Calculated properties

When HfSi4Ta [F222, #22] is calculated with PBE, the energy of formation is -0.5 eV per atom.
We ran LDA on high quartz (O2Si) and found that its volume is 14 Å³ per atom. When O2Si (P6422) is measured, the volume is 13.23 Å³/atom (diffraction).
When tetragonal O3PbTi [P4mm, #99] is calculated with PBEsol, the lattice constant a is 3.875 Å, the density is 7.998 g/cm³, the mean distance to the nearest neighbour is 1.999 Å, the shortest distance from Pb to its first shell of neighbours is 2.509 Å and the longest distance from Pb to its first shell of neighbours is 2.782 Å. Measurements on O3PbTi (P4mm) find a = 3.902, c = 4.156 Å (tetragonal perovskite, single crystal, 298 K, neutron diffraction) and a density of 7.82 g/cm³ (macedonite, tetragonal, natural mineral).
When Ge4Si [C2/m, #12] (-0.8% biaxial strain parallel to (100)) is calculated with PET-OMat-S (machine-learned potential), the energy relative to the unstrained cell is 1.376 meV/atom and the mean in-plane stress, positive in tension is -1.190 GPa.
We ran MACE-MPA-0 (machine-learned potential) on Cu2P2Se7 [C2/m] and found that its energy of formation is 0.1 eV per atom.
When Se [P3121, #152] (+1% biaxial strain parallel to (0001)) is calculated with PBE+D3(BJ), the volume is 25 Å³ per atom. As measured, unstrained Se (P3221) has a volume of 27.10 Å³/atom (diffraction).
We ran Tersoff (force field) on Ge5Si9 [R3m] and found that its shear modulus (Hill average) is 55.05 GPa, its Young's modulus (Hill average) is 137.0 GPa, its elastic constant C11 is 172.0 GPa, its elastic constant C12 is 53.69 GPa, its elastic constant C13 is 43.37 GPa and its elastic constant C33 is 180.2 GPa.
When MnFePtCo [Pmmm] (-0.5% biaxial strain in the (100) plane) is calculated with PBE, the volume is 13 Å³ per atom.
We ran GFN1-xTB (tight binding) on GaN [P63/mmc, #194] and found that its volume is 11 Å³ per atom. Experimentally, GaN (P63mc) has a volume of 11.52 Å³/atom (diffraction).
When Pt3S2Se4 [R3, #146] (+2% biaxial strain parallel to (0001)) is calculated with PBE+D3(BJ), the strain normal to the (0001) plane is -2.731 %.
When PdSeTe [P3m1, #156] (-1.5% biaxial strain parallel to (0001)) is calculated with PBE+D3(BJ), the calculated band gap is 0.0 eV.
When NaCl-type BaS is calculated with r2SCAN, the mean electronic relative permittivity is 4.377, the long-wavelength refractive index (mean over directions) is 2.092 and the birefringence (extraordinary less ordinary index) is 0.000. Experimentally, it has an electronic permittivity of 4.5 (rock-salt) and a refractive index of 2.155 (at 589 nm, 298 K).
When SSeZn2 [Ima2, #46] is calculated with optB88-vdW, the calculated band gap is 1.5 eV.
We ran vdW-DF2 on MgZnSe2 [P3m1] and found that its energy of formation is -1.1 eV per atom.
When OZn is calculated with PBEsol (remark: without LO-TO splitting), the top optical phonon is 530 cm⁻¹. When it is measured, the highest zone-centre phonon is 551.7 cm⁻¹ (single crystal, 10 K, inelastic neutron scattering).
When In2CH2 [I-4m2, #119] is calculated with r2SCAN, the volume is 18 Å³ per atom.
When AlFeLa2O6 [P4/mmm, #123] is calculated with PBE, the lattice constant a is 3.821 Å, the lattice constant c is 7.719 Å, the density is 6.728 g/cm³ and the mean distance to the nearest neighbour is 2.066 Å.
When BiKO2 [R-3m, #166] is calculated with LDA (remark: without LO-TO splitting), the top optical phonon is 406 cm⁻¹.
We ran PET-OMat-S (machine-learned potential) on AlGaIn2Sb4 [Cm, #8] and found that its volume is 33 Å³ per atom.
When TiWCN [R3m] (at 3 GPa) is calculated with WC, the calculated band gap is 0.0 eV.
When Ag11CuSn4 [Fmm2, #42] (-3% biaxial strain parallel to (010)) is calculated with r2SCAN, the lattice constant a is 9.264 Å, the lattice constant b is 12.37 Å, the lattice constant c is 10.09 Å, the density is 9.907 g/cm³, the mean distance to the nearest neighbour is 2.848 Å and the shortest distance from Ag to its first shell of neighbours is 2.838 Å.
We ran PBEsol on Hf2NbO8Ti [P2, #3] and found that its net moment is 0.1 μB per atom.
When AuCl6Cs2Mn [P-3m1, #164] (under 8 GPa pressure) is calculated with PBE, the net moment is 0.4 μB per atom.
When cubic BaO3Sn (-1.5% [001] uniaxial strain) is calculated with revPBE, the calculated smallest direct gap is 1.031 eV. When unstrained BaO3Sn (cubic perovskite, Pm-3m) is measured, the smallest direct gap is 3.1 eV (single crystal, optical transmission).
We ran SCAN on KSScTe [Pmm2, #25] (remark: doubtful) and found that its mean electron mass is 2.11 electron masses.
We ran PBEsol on BiSr [Cmcm, #63] and found that its lattice constant a is 4.804 Å, its lattice constant b is 12.56 Å, its lattice constant c is 4.744 Å, its density is 6.883 g/cm³, its mean distance to the nearest neighbour is 3.400 Å and its shortest distance from Sr to its first shell of neighbours is 3.400 Å.
We ran PW91 on B2 AlCo (under 1.5 GPa pressure) and found that its density of states within about 0.2 eV of the Fermi level is 0.419 states/eV per atom, its mean Fermi velocity is 2.852 10⁵ m/s, its Drude plasma energy (mean over directions) is 3.965 eV and its resistivity times mean free path, ρλ (mean over directions) is 17.28 10⁻¹⁶ Ω m².
When Al2PAs [R3m] (-1.5% uniaxial strain along [0001]) is calculated with PBE, the hole mass (harmonic mean over directions) is 0.284 m_e, the energy relative to the unstrained cell is 2.270 meV/atom and the uniaxial stress, positive in tension is -2.092 GPa.
When a sheet of Al2BeS4 is calculated with PBEsol, the ionization potential is 5.2 eV.
When AlAs (+2% biaxial strain parallel to (111)) is calculated with HSE06@PBE, the calculated band gap is 2.0 eV. Experimentally, unstrained AlAs (F-43m) has a band gap of 2.16 eV.
We ran PBE on PdPtSi2 [Pmn21, #31] and found that its volume is 15 Å³ per atom.
We ran PBE on CdMgSTe [P3m1, #156] and found that its lattice constant a is 4.383 Å, its lattice constant c is 7.126 Å, its density is 4.151 g/cm³, its mean distance to the nearest neighbour is 2.575 Å, its shortest distance from S to its first shell of neighbours is 2.453 Å and its longest distance from S to its first shell of neighbours is 2.639 Å.